{"compound": "ThTi2O6", "space_group": "C2/c", "system": "(110) surface", "method": "DFT-r2SCAN", "E_surf [J m⁻²]": 0.92}
{"compound": "SrGa2Te4", "space_group": "Cccm, orthorhombic", "method": "DFT-r2SCAN", "volume [Å3/atom]": 33.8, "experimental value": "volume 32.54 Å³/atom (diffraction)"}
{"compound": "Rb5GdMo4O16", "space_group": "P2/m, monoclinic", "method": "r2SCAN+U", "K0 [GPa]": 37}
{"compound": "AgMg2InSe4", "space_group": "Pmn21", "method": "G0W0@r2SCAN", "calculated Eg,dir − Eg (G0W0, no excitonic effects) [eV]": 0.00}
{"compound": "ordered Sc0.25Al0.75N", "space_group": "Amm2, orthorhombic", "system": "Ca-on-Sc substitution", "method": "the study of a defect in DD-RSH-CAM (with r2SCAN's lattice and size correction)", "DD-RSH-CAM donor transition level below the conduction band minimum [eV]": 3.45, "DD-RSH-CAM acceptor ionisation energy of the defect, measured from the valence band edge [eV]": 1.96, "min(ET − EV, EC − ET) for the deepest defect level in DD-RSH-CAM [eV]": 1.96}
{"compound": "PdTe5", "space_group": "P2/m, monoclinic", "system": "(10-1) slab", "method": "DFT-r2SCAN", "E_surf [J m⁻²]": 0.25}
{"compound": "CdAl4As4S", "space_group": "Pmn21", "system": "carriers: holes", "method": "HSE06 with spin-orbit coupling where it matters, averaged at 300 K, over all directions", "average hole effective mass (HSE06) [m₀]": 0.52}
{"compound": "Bi2MnTe4", "space_group": "R-3m", "method": "vdW-DF-cx", "formation energy per atom [eV per atom]": -0.16}
{"compound": "Ca6GeO8", "space_group": "Fm-3m", "method": "DFT-HSE06", "calculated Eg^dir [eV]": 4.38}
{"compound": "Cu16NiGa15Se24S8", "space_group": "P1, triclinic", "method": "DFT-r2SCAN", "theoretical density [g/cm3]": 5.32, "E_hull (compound itself excluded from the hull) [meV per atom]": 6, "cohesive energy per atom [eV per atom]": 3.61, "DOS at the Fermi level [per eV per atom]": 0.00}
{"compound": "Sm3GaO6", "space_group": "Cmc2_1, orthorhombic", "system": "(110) slab", "method": "band alignment in G0W0 (on r2SCAN's bands)", "remark": "4f levels left out", "G₀W₀ ionization energy (IE) of the lowest-energy facet [eV]": 6.60, "depth of the G0W0 conduction band minimum below the vacuum level at the most stable surface [eV]": 0.74}
{"compound": "AgInTeSe", "space_group": "I2_12_12_1, orthorhombic", "method": "r2SCAN+rVV10", "formation energy per atom [eV per atom]": -0.40}
{"compound": "inverse Heusler Fe2CoSi", "space_group": "F-43m", "system": "(110) surface", "method": "DFT-r2SCAN", "ΔE_O* (r2SCAN) [eV]": -0.771}
{"compound": "Cu6Zn3Si", "space_group": "P2_1/m, monoclinic", "system": "(101) slab", "method": "the study of adsorption in BEEF-vdW (on RPBE's structures)", "σ_BEEF-vdW(ΔE_ads(S)) [eV]": 0.18}
{"compound": "TiSnO4", "space_group": "I41md", "method": "DFT-r2SCAN", "rigidity modulus [GPa]": 103, "Young's modulus (Y) [GPa]": 268}
{"compound": "YAu2", "space_group": "I4/mmm, tetragonal", "method": "DFT-r2SCAN", "total magnetic moment per atom [μB/atom]": 0.00}
{"compound": "BiCuTe2", "space_group": "Pnma", "method": "r2SCAN+D4", "K0 [GPa]": 40}
{"compound": "Sc2TiPt3", "space_group": "Immm", "system": "neutral Pt vacancy, Pt-rich", "method": "DFT-r2SCAN", "energy of formation [eV]": 2.64}
{"compound": "PbGa8Si7O28", "space_group": "P1, triclinic", "method": "DFT-r2SCAN", "theoretical density [g/cm3]": 4.68, "E_hull (compound itself excluded from the hull) [meV per atom]": 72, "cohesive energy per atom [eV per atom]": 5.51}
{"compound": "N3S3F3", "space_group": "R-3, rhombohedral", "system": "O-on-F substitution", "method": "r2SCAN+rVV10, against HSE06's band edges", "defect luminescence band maximum [eV]": 1.23, "classical capture barrier [eV]": 0.40}
{"compound": "half-Heusler ZrRhSb", "method": "DFT-r2SCAN", "formation energy per atom [eV per atom]": -1.13}
{"compound": "LaYO2(O2)", "space_group": "Cm, monoclinic", "method": "derived from a search for surface states (r2SCAN)", "semi-local surface gap normalised to the bulk value, Eg,surf/Eg,bulk [%]": 87}
{"compound": "ZnSiN2", "space_group": "Pmc2_1, orthorhombic", "method": "DFT-r2SCAN", "total magnetic moment per atom [μB/atom]": 0.00}
{"compound": "Sb3AsTe6", "space_group": "Cm", "method": "r2SCAN+rVV10", "volume [Å3/atom]": 31.7}